Computed values

With DFT (PBEsol), we obtain for Ga₂AlP₃ in No. 36 ((100)-plane biaxial strain: +2.4%) a computed lowest direct bandgap of 1.483 eV.
With PET-OMat-S+D3(BJ) (machine-learned potential), we obtain for GaAlBi2 in P-4m2 (+1% uniaxial strain along [001]) (remark: without LO-TO splitting) a highest-frequency Γ mode without LO–TO splitting of 295 cm-1.
With PET-OMAD-S (machine-learned potential), we obtain for Chevrel-phase LiMo₆Se₈ a formation enthalpy of -0.63 eV per atom.
Calculations on a 2D form of FeSe (biaxially strained in plane by +1%) with DFT (PBEsol) (remark: doubtful; without LO-TO splitting) yield a highest-frequency Γ mode without LO–TO splitting of 341 cm-1.
Calculations on GaAl₂PAs₂ in No. 156 with PBE0@PBE yield a computed lowest direct bandgap of 2.932 eV.
With DFT (PBEsol), we obtain for AlZrCN in No. 123 ((001)-plane biaxial strain: +0.75%) a V/N of 11.2 Å³/atom.
Calculations on VMo₂Si₆ in No. 69 with SevenNet-l3i5 (machine-learned potential) yield a lowest optical phonon frequency at Γ (imaginary shown as negative) of 81.24 cm-1.
With DFT (PBEsol), we obtain for Mg₂SSe in No. 166 ((112̄0) biaxial strain, ε∥ = +2.4%, ε⊥ = 0) (remark: doubtful) a me* of 0.31 m0.
With DFT (PBEsol), we obtain for ThTc₂Si₂ in No. 139 ((001)-plane biaxial strain: -1.6%) a density of states N(E) averaged over approximately EF ± 0.2 eV of 0.965 states/eV per atom, an E(ε) − E(0) of 4.043 meV per atom and an average in-plane stress (tensile positive) of -2.652 GPa.
With CHGNet 0.3.0 (machine-learned potential), we obtain for Zr2TiPtSi4 in Pm a V/N of 16.5 Å³/atom.
With DFT (PBE), we obtain for CdIn₂GeO₆ in No. 187 (under an applied pressure of 16 GPa) a change in cell volume of -10.72 %.
With DFT-LDA, we obtain for In₃Ga₃WO₁₂ in No. 146 a V/N of 11.1 Å³/atom.
Calculations on Y2ScInN4 in R3m (-3.6% biaxial strain in the (0001) plane) with SevenNet-l3i5 (machine-learned potential) yield a V/N of 12.9 Å³/atom.
Calculations on CoCuAl in No. 156 with MACE-MPA-0 (machine-learned potential) (remark: without LO-TO splitting) yield a highest-frequency Γ mode without LO–TO splitting of 283 cm-1.
Calculations on GeSnO₄ in No. 14 ((001) biaxial strain, ε∥ = +1.6%, ε⊥ = 0) with rigid-ion Morse (force field) yield a lowest optical phonon frequency at Γ (imaginary shown as negative) of 150.2 cm-1.
With DFT (PBEsol), we obtain for Ca2FeH6 in Fm-3m (on the lattice of Ca2OsH6) an isotropic shear modulus μ (Hill approximation) of 37.69 GPa, a Young's modulus (Voigt–Reuss–Hill average) of 87.58 GPa, an elastic constant C11 of 110.5 GPa, an elastic constant C12 of 9.51 GPa and an elastic constant C44 of 30.95 GPa.
Calculations on Al₄PBi₂Sb in No. 156 with DFT (PBE) yield a V/N of 29.0 Å³/atom.
Calculations on Zn₂TeS in No. 8 with r2SCAN meta-GGA yield a volumetric mass density of 5.087 g/cm³, a mean nearest-neighbour distance of 2.415 Å, a lattice parameter a of 7.037 Å, a lattice constant b of 12.13 Å, a cell parameter along the c axis of 6.662 Å and an angle between the a and c axes of the conventional cell of 90.01 deg.
Calculations on Au₂Ni₃In₂ in No. 8 with DFT (PBE) yield an average first-shell bond length around the In site of 2.708 Å.
Calculations on In₂GaAlO₆ in No. 187 (under an applied pressure of 3 GPa) with RPBE yield a V/N of 11.8 Å³/atom.
With DFT (PBEsol), we obtain for ScAlN₂ in No. 166 a lowest optical phonon frequency at Γ (imaginary shown as negative) of 217.2 cm-1.
Calculations on LiNbO₃ in No. 160 with MACE-MPA-0 (machine-learned potential) yield a formation enthalpy of -2.56 eV per atom. As measured, LiNbO3 (rhombohedral, R3c) has a formation enthalpy of -1342 kJ/mol (powder, 298 K, oxide melt solution calorimetry with thermochemical cycle).
With PBE+D3(BJ), we obtain for TaW3S7Se in P3m1 (+1.5% biaxial strain in the (0001) plane) an out-of-plane strain ε⊥ for the (0001) orientation of -0.430 %.
With DFT (PBE), we obtain for a 2D form of Mo₂S₃Se (remark: doubtful) an electron affinity of 3.94 eV.
Calculations on CoRu₃ in No. 166 with AM05 (remark: doubtful) yield a density of states N(E) averaged over approximately EF ± 0.2 eV of 1.309 states/eV per atom and an avg. Fermi velocity vF of 4.290 10⁵ m/s.
With GFN1-xTB (tight binding), we obtain for SnGe₃Si₈ in No. 156 an elastic constant C44 of 31.26 GPa.
With MACE-MPA-0 (machine-learned potential), we obtain for Hg₄Sb in No. 166 (under an applied pressure of 4.5 GPa) a V/N of 24.0 Å³/atom.
With SevenNet-l3i5 (machine-learned potential), we obtain for InAl₄P₅ in No. 160 (uniaxial strain ε = -2% along [0001]) a V/N of 21.5 Å³/atom.
Calculations on WMo3Te8 in Imm2 (+0.5% uniaxial strain along [100]) with DFT (PBE) (remark: doubtful: the k-points may have missed a band edge, or a crossing of bands) yield a me* of 0.50 m0.
With GW (G0W0 from PBE), we obtain for TlI in No. 216 a computed band gap of 4.24 eV. When TlI (Cmcm) is measured, the band gap is 2.79 eV.
With PET-OMat-S (machine-learned potential), we obtain for In₄As₃Sb in No. 38 ((001)-plane biaxial strain: -4.5%) a V/N of 30.0 Å³/atom.
With DFT (PBEsol), we obtain for LiGaS2 in P-3m1 (-3% biaxial strain in the (0001) plane) an out-of-plane strain ε⊥ for the (0001) orientation of 1.258 %.